Simulation summary

crystal & space group & case & method & remark & result & expt. \\
\hline
IrSbTe & P213 & - & HSE06 & - & calculated band gap 1.25 eV & - \\
ZrTi$_{2}$SnS$_{8}$ & P2, monoclinic & - & r²SCAN+D3(BJ) & - & volume 21.1 Å³/atom & - \\
4H-metallic silver & P6$_{3}$/mmc, hexagonal & uniaxial [0001] strain of -3%, laterally clamped & PBEsol & doubtful: the k-mesh, or the interpolation on it, may be too coarse & energy relative to the unstrained cell 10.25 meV/atom; uniaxial stress, positive in tension -6.446 GPa & - \\
Zr5Ni2Pt & P-4m2 & - & PBEsol & - & volume 17.7 Å³/atom & - \\
NaBeSb & P4/nmm, tetragonal & - & HSE06 & - & volume 21.3 Å³/atom & NaBeSb (P63/mmc): volume = 23.10 Å³/atom (diffraction) \\
tetragonal MnRh$_{2}$Sb & - & - & HSE06 & - & lowest optical phonon at the zone centre (negative if imaginary) 95.05 cm⁻¹ & - \\
Rb$_{2}$MgCdF$_{6}$ & Fm-3m, cubic & - & PBEsol & - & shear modulus (Hill average) 33.00 GPa; Young's modulus (Hill average) 84.97 GPa; elastic constant C11 122.2 GPa; elastic constant C12 38.88 GPa; elastic constant C44 28.22 GPa & - \\
Ge3Se4 & C2/m & +1.6% biaxial strain in the (010) plane, other dimensions held & r2SCAN & - & mean distance to the nearest neighbour 2.652 Å; shortest distance from Se to its first shell of neighbours 2.606 Å; longest distance from Se to its first shell of neighbours 2.854 Å & - \\
W$_{2}$Cu & P6$_{3}$/mmc, hexagonal & - & optB86b-vdW & - & density of states within about 0.2 eV of the Fermi level 0.599 states/eV per atom & - \\
zinc metasilicate & Ibam, orthorhombic & under uniaxial strain of -2% in the [001] direction & r2SCAN & - & lowest optical phonon at the zone centre (negative if imaginary) -40.06 cm⁻¹; mean electronic relative permittivity 2.548; long-wavelength refractive index (mean over directions) 1.596 & unstrained ZnSiO3 (amorphous): refractive index = 1.65 (at 589 nm) \\
orthoenstatite-type magnesium metagermanate & - & biaxial ε$_{∥}$ = -1.5%, (001) plane & PBEsol & - & volume 11.2 Å³/atom & unstrained MgGeO3 (C2/c): volume = 10.88 Å³/atom (293 K, diffraction) \\
orthorhombic V3WCN2 & Imm2 & lattice fixed to that of Nb3WCN2 & PBEsol & - & reflectance at 589 nm 62.38 %; refractive index at 589 nm 2.644; extinction coefficient at 589 nm 3.852; refractive index at 193 nm 1.605; extinction coefficient at 193 nm 2.036 & - \\
HfW$_{3}$C$_{2}$N$_{2}$ & R-3m, rhombohedral & - & PET-OMat-S (machine-learned potential) & - & bulk modulus 313 GPa & - \\
Mg$_{3}$Cd$_{2}$HgTe$_{6}$ & Cm, monoclinic & under uniaxial strain of -1.5% in the [100] direction & M06-SX & - & calculated smallest direct gap 1.947 eV & - \\
Ru$_{3}$Ni$_{3}$Ge$_{2}$Si$_{2}$ & Cm, monoclinic & biaxial ε$_{∥}$ = +0.5%, (010) plane & r2SCAN & - & density of states within about 0.2 eV of the Fermi level 0.665 states/eV per atom; energy relative to the unstrained cell 0.463 meV/atom; mean in-plane stress, positive in tension 1.076 GPa & - \\
MnPt14Sn & P4/mmm & - & r2SCAN & - & formation energy -0.21 eV/atom & - \\
Mn$_{5}$In$_{2}$Al & I4/mmm, tetragonal & - & PBEsol & - & bulk modulus 142 GPa & - \\
Ni$_{5}$Al$_{3}$ & P3m1, trigonal & spin-polarized, FM & r2SCAN & - & net magnetic moment 0.24 μB/atom & - \\
SmGd$_{2}$AlN & P4/mmm, tetragonal & - & PBEsol & - & volume 22.3 Å³/atom & - \\
PoSbBr & P3m1, trigonal & - & HSE06+D3(BJ) & - & formation energy -0.43 eV/atom & - \\
AgSb$_{2}$Br$_{12}$ & P-1, triclinic & - & vdW-DF2 & - & volume 34.1 Å³/atom & - \\
Mg2LaAs2 & P-3m1 & +4.5% biaxial strain in the (0001) plane & r2SCAN & - & lattice constant a 4.567 Å; lattice constant c 7.013 Å; density 4.421 g/cm³; mean distance to the nearest neighbour 2.777 Å; shortest distance from La to its first shell of neighbours 3.198 Å; longest distance from La to its first shell of neighbours 3.198 Å & - \\
Zr$_{2}$TiV$_{6}$Mn$_{3}$ & Immm, orthorhombic & under uniaxial strain of -1% in the [001] direction & r2SCAN & - & lattice constant a 4.301 Å; lattice constant b 8.843 Å; lattice constant c 8.917 Å; density 6.862 g/cm³; mean distance to the nearest neighbour 2.517 Å; shortest distance from V to its first shell of neighbours 2.430 Å & - \\
Lu$_{4}$CuIn$_{3}$ & P4/mmm, tetragonal & biaxial ε$_{∥}$ = +0.8%, (001) plane & PBEsol & - & calculated band gap 0.00 eV & - \\
Sr$_{2}$ScAgO$_{6}$ & Fm-3m, cubic & - & r2SCAN & - & density 5.451 g/cm³; mean distance to the nearest neighbour 2.148 Å; lattice constant a 8.024 Å; mean distance from the Ag site to its 6 nearest neighbours 1.966 Å & - \\
Cs$_{2}$BaZn$_{2}$S$_{4}$ & C2/m, monoclinic & in the Cs$_{2}$BaZn$_{2}$Se$_{4}$ lattice & PBEsol & - & mean distance to the nearest neighbour 2.660 Å; mean distance from the S site to its first shell of neighbours 2.423 Å & - \\
Ta3Ni & Pm-3n & - & vdW-DF-cx & doubtful: the average over energy may be far from the value at the Fermi level itself, and can even change the other way & density of states within about 0.2 eV of the Fermi level 0.980 states/eV per atom & - \\
BeCd$_{3}$S$_{2}$Te$_{2}$ & R3m, rhombohedral & - & r2SCAN & - & elastic Debye temperature 211.2 K & - \\
Cd$_{3}$HgZn$_{4}$Se$_{8}$ & R3m, rhombohedral & - & PBEsol & - & formation energy -0.54 eV/atom & - \\
SrNiO$_{2}$ & Cmcm, orthorhombic & - & r2SCAN & - & volume 13.4 Å³/atom & volume = 14.34 Å³/atom (diffraction) \\
ordered Na$_{0.75}$Li$_{0.25}$Se & Amm2, orthorhombic & - & PBEsol & - & lowest optical phonon at the zone centre (negative if imaginary) -48.25 cm⁻¹ & - \\
Co$_{5}$Pt$_{6}$ & Immm, orthorhombic & - & r²SCAN+rVV10 & - & net magnetic moment 1.16 μB/atom & - \\